Calculated properties

SevenNet-l3i5 (machine-learned potential) gives hexagonal AsHf4O2Te (P-6m2) (remark: doubtful: it relaxed to a cell whose proportions differ from the given one's by over 8%) a formation energy of -1.47 eV/atom.
r²SCAN gives orthorhombic ordered Zn0.25Cd0.75Se0.5Te0.5 (Amm2) a formation energy of -0.64 eV/atom.
RPA@r2SCAN predicts that rhombohedral KN3 (R-3m) has a formation energy of 0.00 eV/atom. When KN3 (I4/mcm) is measured, the formation enthalpy is 1.381 kJ/mol, or 0.003577 eV/atom (thermochemical measurement).
MACE-MPA-0 (machine-learned potential) gives rhombohedral Al2O6TiZn (R3) a formation energy of -2.81 eV/atom.
PBEsol+D3 predicts that rhombohedral ordered Mg0.2Cd0.8S0.4Se0.6 (R3m) has a formation energy of -0.75 eV/atom.
MACE-MPA-0 (machine-learned potential) predicts that Ga3AlSbP2N (Pmm2) has a formation energy of -0.32 eV/atom.
MACE-MPA-0 (machine-learned potential) predicts that SrAg2Cu (R3m) has a formation energy of -0.12 eV/atom.
HSE06 predicts that tetragonal CaGeN (P4/nmm) (remark: doubtful: it includes the strain energy of another functional's geometry) has a formation energy of -0.62 eV/atom.
AM05 predicts that Co2In3 (P-3m1) has a formation energy of 0.02 eV/atom.
mBEEF predicts that rhombohedral ordered KRbSe0.5Te0.5 (R3m) has a formation energy of -1.21 eV/atom.
PBEsol+SOC gives tetragonal GaY2Zn (P4/mmm) (remark: doubtful: it includes the strain energy of another functional's geometry) a formation energy of -0.51 eV/atom.
HSE06+D3(BJ) predicts that triclinic PSb3 (P-1) has a formation energy of 0.09 eV/atom.
r²SCAN predicts that Y2Ni4SnSi3 (Amm2) has a formation energy of -0.76 eV/atom.
vdW-DF-cx gives trigonal Cs2InS4Sc (P-3m1) a formation energy of -1.66 eV/atom.
PET-OMat-S (machine-learned potential) gives cubic CuGaZr (F-43m) a formation energy of -0.37 eV/atom.
HSE06 predicts that Sc2Au3Ag (P4mm) (remark: doubtful: it includes the strain energy of another functional's geometry) has a formation energy of -0.74 eV/atom.
r²SCAN predicts that Ga3Al3P2Sb4 (P3m1) has a formation energy of -0.26 eV/atom.
GGA-PBEsol gives hexagonal ordered Hf0.5Ti0.5B2 (P6/mmm) a formation energy of -1.09 eV/atom.
HSE06 predicts that rhombohedral Ba2CuMg (R3m) has a formation energy of -0.01 eV/atom.
optB88-vdW gives cubic VW (Pm-3m) a formation energy of -0.09 eV/atom.
r²SCAN predicts that trigonal As2CaLi2 (P-3m1) has a formation energy of -0.70 eV/atom.
MS2 predicts that cubic AgH6RhZn (F-43m) has a formation energy of 0.17 eV/atom.
TM predicts that tetragonal CaFeMnP2 (I-4m2) has a formation energy of -0.79 eV/atom.
r²SCAN gives orthorhombic SSeTeZn3 (Imm2) a formation energy of -0.76 eV/atom.
RPA@r2SCAN gives Li2Cd2PSb (R3m) (remark: doubtful: it includes the strain energy of another functional's geometry) a formation energy of -0.47 eV/atom.
r2SCAN+D3(BJ)-ATM predicts that tetragonal ordered LiIn0.5Al0.5Se2 (I-42m) has a formation energy of -1.15 eV/atom.
WC gives monoclinic HfO3Sn (P2_1/m) (remark: doubtful: it includes the strain energy of another functional's geometry) a formation energy of -2.67 eV/atom.
LDA gives cubic MgOSr3 (Pm-3m) a formation energy of -1.22 eV/atom.
GGA-PBEsol gives tetragonal Al2GeMgN4 (I-4) a formation energy of -1.06 eV/atom.
vdW-DF3-opt2 predicts that TaGa2 (P4/mmm) has a formation energy of 0.00 eV/atom.
MACE-MPA-0 (machine-learned potential) predicts that orthorhombic CdLa2Si (Pmmm) (remark: doubtful: it relaxed to a cell whose proportions differ from the given one's by over 8%) has a formation energy of -0.48 eV/atom.
TM gives tetragonal HfInNY2 (P4/mmm) a formation energy of -0.98 eV/atom.